DFT results

KFeMo2O8 [P-3] was studied in HSE06, where its computed widest band gap in the vicinity of the Fermi level equals 3.640 eV, its computed energy gap between occupied and unoccupied states equals 3.640 eV and its maximum spin magnetic moment on a single atom equals 4.218 μ_B.
The V_Ca× defect in CaNi2P2O8 [R-3, #148] (52-site supercell) was studied in WC (remark: doubtful: the moment doesn't fit the electron count, so bands are partly filled on this k-mesh), where its computed widest band gap in the vicinity of the Fermi level equals 0.822 eV and its computed energy gap between occupied and unoccupied states equals 0.000 eV.
Within LDA, In substituting for Mg in MgZnSe2 [I-42d] (1 in 8) is found to have a computed widest band gap in the vicinity of the Fermi level of 1.365 eV and a computed energy gap between occupied and unoccupied states of 0.000 eV.
The Ag_Al defect in rhombohedral perovskite lanthanum aluminum oxide (substituted fraction x = 1/8) was studied in HSE06, where its computed widest band gap in the vicinity of the Fermi level equals 2.998 eV, its computed energy gap between occupied and unoccupied states equals 2.269 eV, its total spin moment ms of the cell equals 2 μ_B and its maximum spin magnetic moment on a single atom equals 0.886 μ_B. In experiments on undoped LaAlO3 (perovskite, R-3c), the band gap is 5.6 eV.
The V_As× defect (site 6 of 6) in In6GaPAs6 [Imm2, #44] (28-site supercell) was studied in r²SCAN+SOC, where its computed widest band gap in the vicinity of the Fermi level equals 0.223 eV and its computed energy gap between occupied and unoccupied states equals 0.000 eV.
The Sb_S defect in Cs2Pt3S4 [Fmmm, #69] (substituted fraction x = 1/16) was studied in r²SCAN, where its computed widest band gap in the vicinity of the Fermi level equals 1.389 eV and its computed energy gap between occupied and unoccupied states equals 0.245 eV.
Within DD-PBE0, MgCd5Te6 [P-4m2] is found to have a computed widest band gap in the vicinity of the Fermi level of 1.650 eV and a computed energy gap between occupied and unoccupied states of 1.650 eV.
Na substituting for Cd in chalcopyrite CdGeP2 [I-42d] (1 in 10) was studied in LDA, where its computed widest band gap in the vicinity of the Fermi level equals 0.730 eV and its computed energy gap between occupied and unoccupied states equals 0.000 eV. Experiment gives undoped CdGeP2 (I-42d) a band gap of 1.8 eV (0 K).
Within HSE12, potassium substituting for rubidium in RhRb2F6 [#164] (1 in every 6 substituted) (remark: doubtful) is found to have a computed widest band gap in the vicinity of the Fermi level of 2.924 eV.
Within HSE06, the V_Se× defect in Pb7SnS6Se2 [P2/m, #10] (32-site supercell) is found to have a computed widest band gap in the vicinity of the Fermi level of 0.303 eV and a computed energy gap between occupied and unoccupied states of 0.303 eV.
Within HSE06, litharge (lead monoxide) is found to have a computed widest band gap in the vicinity of the Fermi level of 1.905 eV and a computed energy gap between occupied and unoccupied states of 1.905 eV. As measured, it has a band gap of 1.9 eV (tetragonal alpha-PbO, optical measurement).
Within HSE06, the Te_Sb defect (site 3 of 3) in In4AlSb5 [I-4m2, #119] (10% Te-doped) is found to have a computed widest band gap in the vicinity of the Fermi level of 0.389 eV and a computed energy gap between occupied and unoccupied states of 0.000 eV.
The C_N defect (site 2 of 3) in Mg3CrN4 [Pmn21, #31] (substituted fraction x = 1/16) was studied in HSE06, where its computed widest band gap in the vicinity of the Fermi level equals 1.210 eV, its computed energy gap between occupied and unoccupied states equals 1.210 eV, its total spin moment ms of the cell equals 1 μ_B and its maximum spin magnetic moment on a single atom equals 0.387 μ_B.
Within GW (G0W0@r²SCAN), MgCdZn2Te4 [I-4] is found to have a computed widest band gap in the vicinity of the Fermi level of 2.481 eV and a computed energy gap between occupied and unoccupied states of 2.481 eV.
Lu substituting for Sn in rutile SnO2 [P42/mnm] (1 in 8) was studied in r²SCANh (remark: doubtful: the moment doesn't fit the electron count, so bands are partly filled on this k-mesh), where its computed widest band gap in the vicinity of the Fermi level equals 2.554 eV, its computed energy gap between occupied and unoccupied states equals 0.000 eV, its total spin moment ms of the cell equals 0.750 μ_B and its maximum spin magnetic moment on a single atom equals 0.160 μ_B. Measurements on undoped SnO2 (P42/mnm) find a band gap of 3.6 eV (300 K, optical).
Within r²SCAN, In3Al2As4Sb [C2] is found to have a computed widest band gap in the vicinity of the Fermi level of 0.629 eV and a computed energy gap between occupied and unoccupied states of 0.629 eV.
The V_N× defect (site 1 of 8) in YSc6InN8 [R3m, #160] (48-site supercell) was studied in HSE06, where its computed widest band gap in the vicinity of the Fermi level equals 0.571 eV and its computed energy gap between occupied and unoccupied states equals 0.000 eV.
Within HSE06, the I_Se defect (site 3 of 4) in MgZn7S4Se4 [P3m1, #156] (8.33% I-doped) is found to have a computed widest band gap in the vicinity of the Fermi level of 2.265 eV and a computed energy gap between occupied and unoccupied states of 0.000 eV.
Within HSE06+D3(BJ), the As_Se defect (site 2 of 2) in W2SSe2Te [P3m1, #156] (substituted fraction x = 1/8) is found to have a computed widest band gap in the vicinity of the Fermi level of 0.817 eV and a computed energy gap between occupied and unoccupied states of 0.000 eV.
Within evGW0@PBEsol, the V_S× defect (site 5 of 5) in Cd5ZnS5Te [Cm, #8] (36-site supercell) is found to have a computed widest band gap in the vicinity of the Fermi level of 1.571 eV and a computed energy gap between occupied and unoccupied states of 1.571 eV.
CaMn2SnO6 [R3, #146] was studied in BEEF-vdW, where its computed widest band gap in the vicinity of the Fermi level equals 0.699 eV and its computed energy gap between occupied and unoccupied states equals 0.699 eV.
Cs4CdZnPb2 [C2/m, #12] was studied in mBEEF, where its computed widest band gap in the vicinity of the Fermi level equals 0.590 eV and its computed energy gap between occupied and unoccupied states equals 0.590 eV.
magnesium carbodiimide (MgCN2) [I-42d, #122] was studied in HSE06, where its computed widest band gap in the vicinity of the Fermi level equals 5.404 eV and its computed energy gap between occupied and unoccupied states equals 5.404 eV.
Rb4Au2SbBi [Amm2, #38] was studied in HSE06, where its computed widest band gap in the vicinity of the Fermi level equals 1.599 eV and its computed energy gap between occupied and unoccupied states equals 1.599 eV.
Pb substituting for Si (site 5 of 5) in 15R-SiC [R3m] (1 in 35) was studied in LDA, where its computed widest band gap in the vicinity of the Fermi level equals 1.999 eV and its computed energy gap between occupied and unoccupied states equals 1.999 eV. Experimentally, undoped SiC (15R, R3m) has a band gap of 3.02 eV.
The Be_Al defect (next to 2 As and 2 Sb) in InAl4As3Sb2 [C2, #5] (substituted fraction x = 1/12) was studied in HSE06, where its computed widest band gap in the vicinity of the Fermi level equals 1.687 eV and its computed energy gap between occupied and unoccupied states equals 0.000 eV.
Within DD-RSH-CAM, the W_Zr× defect in BaZrWN4 [P21/m, #11] (28-site supercell) (remark: doubtful) is found to have a computed widest band gap in the vicinity of the Fermi level of 1.615 eV.
Within GW (G0W0@HSE06), the Cs_K defect in cubic potassium hexafluoromanganate (substituted fraction x = 1/8) is found to have a computed widest band gap in the vicinity of the Fermi level of 8.400 eV and a computed energy gap between occupied and unoccupied states of 8.400 eV.
The Al_In defect in InGaBAs3 [Imm2, #44] (substituted fraction x = 1/5) was studied in r²SCAN0, where its computed widest band gap in the vicinity of the Fermi level equals 1.681 eV and its computed energy gap between occupied and unoccupied states equals 1.681 eV.
Within HSE06, InAl3P2Sb2 [P3m1] is found to have a computed widest band gap in the vicinity of the Fermi level of 0.988 eV and a computed energy gap between occupied and unoccupied states of 0.988 eV.
Within r²SCAN+rVV10, the Ti_As defect (6-fold site) in arsenic(III) selenide (As2Se3) [C2/m, #12] (4.17% Ti-doped) is found to have a computed widest band gap in the vicinity of the Fermi level of 0.674 eV. As measured, undoped As2Se3 (amorphous) has an optical gap of 1.76 eV (Tauc plot).
Se substituting for I in SrH4O2I2 [C2/m] (1 in 6) was studied in HISS, where its computed widest band gap in the vicinity of the Fermi level equals 2.744 eV, its computed energy gap between occupied and unoccupied states equals 2.481 eV, its total spin moment ms of the cell equals 1 μ_B and its maximum spin magnetic moment on a single atom equals 0.639 μ_B.